Calculated properties

C$_{6}$F$_{4}$I$_{2}$ (space group P2$_{1}$/c, no. 14), +2% equibiaxial strain in (001) by r²SCAN+D3(BJ) => cell volume per atom 17.8 Å³ per atom [expt.: unstrained C6F4I2 (P21/c): volume 17.39 Å³/atom (180 K, diffraction)]
CV$_{2}$ (space group Pbcn, no. 60), uniaxial [100] strain of +2% by PBEsol => cell volume per atom 10.8 Å³ per atom [expt.: unstrained CV2 (Pbcn): volume 10.99 Å³/atom (diffraction)]
BeZrIrAl (space group P4$_{2}$/mmc, no. 131) by r2SCAN => cell volume per atom 15.2 Å³ per atom
Ni$_{2}$Cu$_{4}$Al$_{9}$ (space group P$\bar{3}$m1, no. 164), at p = 10 GPa by EAM (force field) => cell volume per atom 14.4 Å³ per atom
Ta$_{2}$Si$_{2}$CGe$_{3}$ (space group Cmm2, no. 35) by PET-MAD-S 1.6 (machine-learned potential) => cell volume per atom 17.4 Å³ per atom
Fe$_{5}$SnAl$_{4}$ (space group P4/mmm, no. 123) by PBEsol => cell volume per atom 12.1 Å³ per atom
Sn$_{3}$Ni$_{2}$ (space group P$\bar{3}$m1, no. 164) by PET-OMat-S (machine-learned potential) => cell volume per atom 19.5 Å³ per atom
CdPb$_{4}$S$_{5}$ (space group I4/mmm, no. 139), uniaxial [100] strain of -1% by PBEsol => cell volume per atom 24.6 Å³ per atom
In2Al2P3Sb (space group Cm) by r2SCAN => cell volume per atom 24.9 Å³ per atom
ScRu$_{2}$ (space group Fd$\bar{3}$m, no. 227) by LDA => cell volume per atom 15.6 Å³ per atom
FeCo$_{2}$Ga (space group Fm$\bar{3}$m, no. 225), at p = 4.5 GPa by PBEsol => cell volume per atom 11.1 Å³ per atom [expt.: FeCo2Ga (Fm-3m) at ambient pressure: volume 11.80 Å³/atom (diffraction)]
CuS (space group R3m, no. 160) by PBEsol => cell volume per atom 16.9 Å³ per atom [expt.: CuS (P63/mmc): volume 16.97 Å³/atom (diffraction)]
PdN$_{2}$F$_{14}$ (space group I4/m, no. 87), +3% equibiaxial strain in (001) by r²SCAN+D3(BJ) => cell volume per atom 12.6 Å³ per atom
Cs$_{2}$Te$_{3}$ (space group Cmc2$_{1}$, no. 36), uniaxial [100] strain of +2% by PBEsol => cell volume per atom 42.9 Å³ per atom
Sn$_{2}$Pb$_{3}$Se$_{2}$Te$_{3}$ (space group R$\bar{3}$m, no. 166) by PBEsol => cell volume per atom 30.4 Å³ per atom
Y2Pt4ZnIn3 (space group P-4m2) by r2SCAN => cell volume per atom 20.6 Å³ per atom
t-HfO$_{2}$, uniaxial [110] strain of +0.8% by PBEsol => cell volume per atom 10.8 Å³ per atom [expt.: unstrained HfO2 (P21/c): volume 11.53 Å³/atom (diffraction)]
Ge$_{2}$N$_{2}$O (space group Cmc2$_{1}$, no. 36) by PBEsol => cell volume per atom 13.8 Å³ per atom [expt.: volume 13.68 Å³/atom (diffraction)]
Sb$_{2}$Ga$_{2}$S$_{5}$Se (space group C2, no. 5) by PBEsol => cell volume per atom 24.3 Å³ per atom
NaHf2N3 (space group P-3m1) by r2SCAN => cell volume per atom 12.5 Å³ per atom
cubic perovskite AgTaO$_{3}$ by PBEsol => cell volume per atom 12.3 Å³ per atom [expt.: AgTaO3 (R3c): volume 12.10 Å³/atom (diffraction)]
InGaCdO$_{4}$ (space group R3m, no. 160) by PBEsol => cell volume per atom 12.7 Å³ per atom
C$_{8}$H$_{7}$Cl$_{4}$N$_{2}$O$_{2}$ (space group P2$_{1}$/m, no. 11) by r²SCAN+D3(BJ) => cell volume per atom 11.6 Å³ per atom [expt.: volume 11.99 Å³/atom (100 K, diffraction)]
Fe (space group Fm$\bar{3}$m, no. 225) by r²SCAN-L (remark: doubtful: the cell isn't fully relaxed) => cell volume per atom 10.5 Å³ per atom [expt.: volume 11.58 Å³/atom (diffraction)]